Computed values

Q: What does DFT-PBE give for Ga2B3N3As2 [Cm]?
A: The calculated bandgap energy is 0.50 eV.

Task: estimate the vdW-DF2 result for CaF2-type CoSi2 ((001)-plane biaxial strain: +1.6%).
Answer: lowest q = 0 optical phonon frequency ν_opt (minus sign if imaginary) 268.0 cm-1

Q: What does DFT-HSE06 give for ZrSnS2Se2 [Pm] (+3.6% biaxial strain in the (100) plane, other dimensions held)?
A: The calculated minimum direct band gap is 1.041 eV.

Task: estimate the DFT-PBEsol result for GeSi3 [Cm].
Answer: lattice constant a 20.16 Å, unit-cell parameter b 3.880 Å, cell parameter along the c axis 6.719 Å, ρ 3.154 g cm⁻³, average nearest-neighbor distance 2.365 Å and ∠(a, c) of the conventional cell 109.5 deg

Task: estimate the DFT (LDA) result for Ni2GaBi [Pmc21].
Answer: electronic DOS in a window of about ±0.2 eV centered on the Fermi energy 0.342 states/eV per atom

Task: estimate the DFT (LDA) result for Ta2Mo4CN5 [P3m1].
Answer: calculated bandgap energy 0.00 eV

Q: What does DFT-r2SCAN give for Au2CuSn [P4mm] (remark: doubtful)?
A: The ⟨vF⟩ is 10.01 10⁵ m/s.

Q: What does DFT-PBE give for Ta3NbO10 [Pm] (+1% uniaxial strain along [001])?
A: The calculated minimum direct band gap is 2.559 eV.

Q: What does DFT-PBEsol give for AlNbO4 [Pnc2] ((100)-plane biaxial strain: -0.75%)?
A: The lattice constant a is 4.850 Å, the unit-cell parameter b is 4.568 Å, the cell parameter along the c axis is 5.408 Å, the ρ is 5.097 g cm⁻³, the average nearest-neighbor distance is 1.882 Å and the minimum distance from Al to its nearest neighbors is 1.845 Å.

Q: What does DFT-PBE give for Ba2CaMoO6 [I4/m]?
A: The volume per atom is 15.1 Å3/atom.
Measurements on Ba2CaMoO6 (Fm-3m) find a volume of 14.71 Å³/atom (diffraction).

Q: What does DFT (LDA) give for a sheet of TiSnSe4?
A: The lowest q = 0 optical phonon frequency ν_opt (minus sign if imaginary) is 14.68 cm-1.

Q: What does DFT-PBEsol give for LiBiSe2 [R3m]?
A: The formation enthalpy is -0.54 eV atom⁻¹.

Q: What does MACE-MPA-0 (machine-learned potential) give for Sn3N4 [P31c]?
A: The stiffness matrix element C44 is 38.04 GPa.

Task: estimate the MS2 result for CdHgSTe [Pmm2] ((001)-plane biaxial strain: -1%).
Answer: calculated bandgap energy 0.00 eV

Task: estimate the PET-OMat-S+D3(BJ) (machine-learned potential) result for TiSnS2Se2 [P3m1].
Answer: bulk modulus 37 GPa

Task: estimate the WC result for rock-salt TaC [Fm-3m].
Answer: formation enthalpy -0.68 eV atom⁻¹
As measured, TaC (Fm-3m) has a formation enthalpy of -34 kcal/mol, or -0.737 eV/atom (cubic face-centered).

Task: estimate the PET-OMAD-S (machine-learned potential) result for PbSnSTe [Pmm2].
Answer: lowest q = 0 optical phonon frequency ν_opt (minus sign if imaginary) -119.6 cm-1

Q: What does DFT-PBEsol give for La2ScFeO6 [P4/mmm] (under 5 GPa pressure)?
A: The lattice constant a is 3.893 Å, the cell parameter along the c axis is 7.678 Å, the ρ is 6.773 g cm⁻³, the average nearest-neighbor distance is 2.058 Å and the mean Sc-site bond distance (CN = 6) is 1.969 Å.

Q: What does mBJ give for InGa3N4 [P3m1] (+1% biaxial strain in the (0001) plane, other dimensions held)?
A: The calculated minimum direct band gap is 1.619 eV.
Experiment gives In0.25Ga0.75N (alloy, wurtzite, P63mc) a band gap of 2.71 eV (film, spectroscopic ellipsometry).

Task: estimate the DFT (LDA) result for Co2Pd [P-3m1] ((0001)-plane biaxial strain: +0.75%).
Answer: electronic DOS in a window of about ±0.2 eV centered on the Fermi energy 0.900 states/eV per atom, ⟨vF⟩ 3.643 10⁵ m/s, spin polarization around the Fermi energy -57.08 %, largest local magnetic moment (spin contribution) 1.685 Bohr magnetons, ΔE vs. the undeformed cell 2.006 meV atom⁻¹ and average of the two in-plane principal stresses (tension taken as positive) 3.570 GPa

Task: estimate the DFT-PBEsol result for Ru [Fm-3m].
Answer: electronic DOS in a window of about ±0.2 eV centered on the Fermi energy 1.050 states/eV per atom, ⟨vF⟩ 6.942 10⁵ m/s, GH 204.7 GPa, Hill-averaged Young's modulus 512.6 GPa, stiffness matrix element C11 523.5 GPa and stiffness matrix element C12 255.1 GPa
In the lab, Ru (P63/mmc) shows a shear modulus of 172.6 GPa and a Young's modulus of 414 GPa (annealed).

Q: What does PW91 give for CsCl-type TiRu?
A: The volume per atom is 14.6 Å3/atom.
Experimentally, TiRu (Pm-3m) has a volume of 14.42 Å³/atom (diffraction).

Task: estimate the DFT-PBEsol result for cubic NbC (under 1.5 GPa pressure).
Answer: volume per atom 10.9 Å3/atom
In experiments on NbC (Fm-3m) at ambient pressure, the volume is 11.16 Å³/atom (diffraction).

Q: What does PET-MAD-S 1.6 (machine-learned potential) give for TaSi [I4_1md]?
A: The volume per atom is 16.9 Å3/atom.

Task: estimate the DFT (LDA) result for Sc3Al2InN6 [C2/m].
Answer: harmonic average of the effective mass of holes over crystal directions 0.288 m_e

Q: What does DFT-r2SCAN give for NbW2Ta [P2/m] ((001)-plane biaxial strain: -0.8%) (remark: doubtful)?
A: The ΔE vs. the undeformed cell is 1.788 meV atom⁻¹.

Task: estimate the DFT-PBEsol result for L11 NiCu.
Answer: lattice constant a 2.477 Å, cell parameter along the c axis 12.23 Å, ρ 9.368 g cm⁻³, average nearest-neighbor distance 2.477 Å, minimum distance from Ni to its nearest neighbors 2.477 Å and longest Ni–neighbour distance in the first coordination sphere 2.490 Å

Q: What does DFT-PBE give for HfZr2NbS8 [Pmm2] (remark: doubtful)?
A: The electronic DOS in a window of about ±0.4 eV centered on the Fermi energy is 0.335 states/eV per atom.

Task: estimate the DFT-PBE result for HfNbO4 [P2_1/m].
Answer: volume per atom 11.2 Å3/atom

Task: estimate the CHGNet 0.3.0 (machine-learned potential) result for MgZnO2 [P3m1] (under biaxial strain of -3% in the (10-10) plane, other dimensions fixed).
Answer: ΔE vs. the undeformed cell 22.63 meV atom⁻¹ and average of the two in-plane principal stresses (tension taken as positive) -13.17 GPa

Task: estimate the DFT-PBE result for fcc Ca [Fm-3m] (-3% [001] uniaxial strain).
Answer: volume per atom 42.1 Å3/atom
Experimentally, unstrained Ca (Fm-3m) has a volume of 43.63 Å³/atom (299 K, diffraction).

Q: What does HSE06@PBE give for Y2TaNbO8 [P-4m2] ((100)-plane biaxial strain: -1.5%)?
A: The calculated bandgap energy is 3.89 eV.